Calculated properties

LDA run on beta-silicon nitride finished: calculated min. direct gap = 4.247 eV [measured: Si3N4 (c (cubic), Fd-3m): band gap = 4.8 eV]
HSE06 run on wurtzite beryllium telluride finished: calculated min. direct gap = 3.483 eV [measured: BeTe (F-43m): smallest direct gap = 4.2 eV]
LDA run on indium monosulfide [P6_3/mmc], 2D sheet, 2-layer stack finished: calculated min. direct gap = 1.262 eV [measured: bulk InS (β, orthorhombic): smallest direct gap = 2.58 eV]
PBEsol run on wurtzite GeSi(11-20) slab [P6_3mc], H-capped slab of thickness 3.9 Å finished: calculated min. direct gap = 3.135 eV
PBE0@PBE run on ferroelectric lithium tantalate(11-20) slab [R3c], t_film = 10.4 Å finished: calculated min. direct gap = 5.973 eV [measured: bulk LiTaO3 (R3c): smallest direct gap = 4.9 eV (298 K)]
PBEsol run on Al2AsP(11-20) slab [R3m], t_film = 5.9 Å finished: calculated min. direct gap = 0.261 eV
PBE+D3(BJ) run on CuPt-ordered GaAlAs2 [R3m], (11-20) surface, 4.1 Å film finished: calculated min. direct gap = 1.844 eV
HSE03 run on wurtzite HgTe [P63mc], (10-10) surface, 12.0 Å film finished: calculated min. direct gap = 0.831 eV [measured: bulk HgTe (F-43m): band gap = 0 eV (a semimetal, at an unstated temperature)]
HSE06@PBE run on BiSb3S3Te3 [Cm], sheet, 2 layers (remark: doubtful: the step to a band edge, which was taken from another method's bands, may not hold here) finished: calculated min. direct gap = 0.613 eV
HSE06@PBE run on MgO3Sn2(010) slab [P2_1/m], t_film = 6.0 Å finished: calculated min. direct gap = 2.656 eV
rev-vdW-DF2 run on HfS5SeSn2 [Cm] finished: calculated min. direct gap = 0.764 eV
WC run on AlAsGa4P4(11-20) slab [R3m], t_film = 7.8 Å finished: calculated min. direct gap = 1.541 eV
HSE06@PBE run on AsGa2P(100) slab [P-4m2], t_film = 13.7 Å finished: calculated min. direct gap = 1.857 eV [measured: GaP0.5As0.5 (alloy, F-43m): smallest direct gap = 2.04 eV (polycrystal, 1e+17 carriers per cm³, 300 K, electroreflectance)]
PBE0@PBE run on ZrSiC2 [P63mc] finished: calculated min. direct gap = 2.282 eV
PBE0 run on As2Ga2In3P3(010) slab [Imm2], t_film = 6.1 Å finished: calculated min. direct gap = 1.914 eV
HSE06@PBE run on As2HgO6(11-20) slab [P-31m], t_film = 7.4 Å finished: calculated min. direct gap = 3.681 eV